r2SCAN predicts that Ti6O7 (Fm-3m) has a density of 4.89 g/cm³, a cohesive energy of 6.59 eV/atom and a states at Fermi level of 0.345 per eV per atom.

r2SCAN+U gives Cu16PbSr7O24 (Pmmm) a net magnetic moment of 0.0 μB/atom.

r2SCAN gives the Ru7Ti4As6(2 1 1) surface (Im-3m) a surface energy of 1.4 J/m2.

HSE06 gives lutetium sulfide (Ia-3) a theoretical band gap of 3.2 eV. As measured, Lu2S3 (R-3c) has a band gap of 3.2 eV.